Calculated properties

| crystal | symmetry | system | theory | result | measured |
|---|---|---|---|---|---|
| V3S2Se4 | P3m1, trigonal | - | PBEsol+DMFT | calculated bandgap 0.0 eV | - |
| AlGa | Amm2 | - | DFT-r2SCAN | formation energy from the elements 0.1 eV atom⁻¹ | - |
| Ba2HfO4 | I4/mmm, tetragonal | +1% equibiaxial strain in (110), other strain components zero | HSE06@PBE | calculated bandgap 5.0 eV | - |
| MgAl2O4 | R3m | - | DFT-HSE06 | average volume per atom 9 Å³ per atom | MgAl2O4 (Fd-3m): volume = 9.42 Å³/atom (diffraction) |